Q: What does DFT-PBEsol give for Ga$_2$BSbAs$_2$ [P3m1] (remark: without LO-TO splitting)?
A: The ω$_{max}$(Γ) is 603 1/cm.

Task: estimate the DFT-PBEsol result for NiPd [P$\bar{6}$m2] (remark: without LO-TO splitting).
Answer: ω$_{max}$(Γ) 262 1/cm

Q: What does PET-OMAD-S (machine-learned potential) give for Sr6CN2Te [P4/mmm] (remark: without LO-TO splitting)?
A: The ω$_{max}$(Γ) is 482 1/cm.

Q: What does r²SCAN+rVV10 give for Cd$_2$SeTe [R3m] (biaxially strained by +2% in the (0001) plane, cell otherwise fixed) (remark: without LO-TO splitting)?
A: The ω$_{max}$(Γ) is 169 1/cm.

Q: What does MACE-MPA-0 (machine-learned potential) give for Fe$_3$Ni$_3$Se$_8$ [C2/m] (remark: without LO-TO splitting)?
A: The ω$_{max}$(Γ) is 190 1/cm.

Q: What does GFN1-xTB (tight binding) give for SiGe [R$\bar{3}$m] (remark: without LO-TO splitting)?
A: The ω$_{max}$(Γ) is 436 1/cm.
In the lab, Si0.5Ge0.5 (diamond-type random alloy, Fd-3m) shows a highest zone-centre phonon of 490 cm⁻¹ (film, 300 K, Raman scattering).

Task: estimate the DFT-PBEsol result for TiNbSi2 [Cmmm] (-1.2% biaxial strain in the (001) plane) (remark: without LO-TO splitting).
Answer: ω$_{max}$(Γ) 383 1/cm

Q: What does PET-OMat-S (machine-learned potential) give for MnFeO$_3$ [R3c] (remark: without LO-TO splitting)?
A: The ω$_{max}$(Γ) is 567 1/cm.

Task: estimate the DFT-PBEsol result for Hg$_3$Sn [C2/m] (remark: without LO-TO splitting).
Answer: ω$_{max}$(Γ) 133 1/cm

Task: estimate the MACE-MPA-0 (machine-learned potential) result for ZrTe [P$\bar{6}$m2] (remark: without LO-TO splitting).
Answer: ω$_{max}$(Γ) 189 1/cm

Task: estimate the GFN1-xTB (tight binding) result for In3PAs2 [I-4m2] (+3% biaxial strain in the (001) plane, other dimensions held) (remark: without LO-TO splitting).
Answer: ω$_{max}$(Γ) 301 1/cm

Q: What does DFT-PBEsol give for CoAgAl$_2$ [P4/mmm] (remark: without LO-TO splitting)?
A: The ω$_{max}$(Γ) is 352 1/cm.

Q: What does DFT-PBEsol give for ScTaC$_2$ [R$\bar{3}$m] (remark: without LO-TO splitting)?
A: The ω$_{max}$(Γ) is 715 1/cm.

Q: What does PET-OMat-S (machine-learned potential) give for B2 LiHg (remark: without LO-TO splitting)?
A: The ω$_{max}$(Γ) is 244 1/cm.

Q: What does DFT (LDA) give for a nanosheet of SnSe$_2$ (ε$_{biax}$ = +1.2% in plane) (remark: without LO-TO splitting)?
A: The ω$_{max}$(Γ) is 257 1/cm.

Task: estimate the SevenNet-0 (machine-learned potential) result for Cd$_2$SSe [P$\bar{6}$m2] (ε$_{biax}$ = +2.4% in the (0001) plane) (remark: without LO-TO splitting).
Answer: ω$_{max}$(Γ) 204 1/cm

Task: estimate the MACE-MPA-0 (machine-learned potential) result for Hf$_6$ZrTaN$_8$ [Fmm2] (remark: without LO-TO splitting).
Answer: ω$_{max}$(Γ) 593 1/cm

Q: What does PET-OMat-S (machine-learned potential) give for PtVGeSi [Pm] (remark: without LO-TO splitting)?
A: The ω$_{max}$(Γ) is 403 1/cm.

Q: What does MACE-MPA-0 (machine-learned potential) give for RhCoAl$_2$ [P4/mmm] (+1.5% strain along the [100] axis, no transverse cell relaxation) (remark: without LO-TO splitting)?
A: The ω$_{max}$(Γ) is 341 1/cm.

Task: estimate the MACE-MPA-0 (machine-learned potential) result for WVSn2S8 [C2/m] (remark: without LO-TO splitting).
Answer: ω$_{max}$(Γ) 317 1/cm

Task: estimate the DFT-PBEsol result for LiAlS$_2$ [P3m1] (ε$_{biax}$ = +1.5% in the (0001) plane) (remark: without LO-TO splitting).
Answer: ω$_{max}$(Γ) 553 1/cm

Task: estimate the DFT-PBE result for LiBS$_2$ [R3m] (using the LiBSe$_2$ cell parameters) (remark: without LO-TO splitting).
Answer: ω$_{max}$(Γ) 890 1/cm

Task: estimate the SevenNet-0 (machine-learned potential) result for TiSiO$_4$ [P2] (remark: without LO-TO splitting).
Answer: ω$_{max}$(Γ) 1126 1/cm

Q: What does PET-OMAD-S (machine-learned potential) give for Al2AsSb [P3m1] (+1% biaxial strain in the (0001) plane) (remark: without LO-TO splitting)?
A: The ω$_{max}$(Γ) is 342 1/cm.

Q: What does SevenNet-0+D3(BJ) (machine-learned potential) give for SnTi2SiO8 [Cmm2] (remark: without LO-TO splitting)?
A: The ω$_{max}$(Γ) is 809 1/cm.

Task: estimate the MACE-MPA-0 (machine-learned potential) result for VCoSi [F$\bar{4}$3m] (remark: without LO-TO splitting).
Answer: ω$_{max}$(Γ) 333 1/cm

Q: What does DFT (LDA) give for GaAlPBi [Pmm2] (remark: without LO-TO splitting)?
A: The ω$_{max}$(Γ) is 392 1/cm.

Q: What does PBE+D3(BJ) give for InSb (+1% strain applied along the [001] axis) (remark: without LO-TO splitting)?
A: The ω$_{max}$(Γ) is 173 1/cm.
In experiments on unstrained InSb (zincblende, F-43m), the highest zone-centre phonon is 179.6 cm⁻¹ (300 K, polarized micro-Raman).

Q: What does PET-OMAD-S (machine-learned potential) give for a nanosheet of FeSe (remark: without LO-TO splitting)?
A: The ω$_{max}$(Γ) is 342 1/cm.

Q: What does DFT-PBEsol give for AgCu$_2$Ga [P4/mmm] (remark: without LO-TO splitting)?
A: The ω$_{max}$(Γ) is 199 1/cm.

Task: estimate the SevenNet-0 (machine-learned potential) result for Sr$_3$HfSn$_2$O$_9$ [Cmmm] (remark: without LO-TO splitting).
Answer: ω$_{max}$(Γ) 776 1/cm

Task: estimate the PET-OMat-S (machine-learned potential) result for Ga$_4$AlP$_2$As$_3$ [R3m] (remark: without LO-TO splitting).
Answer: ω$_{max}$(Γ) 423 1/cm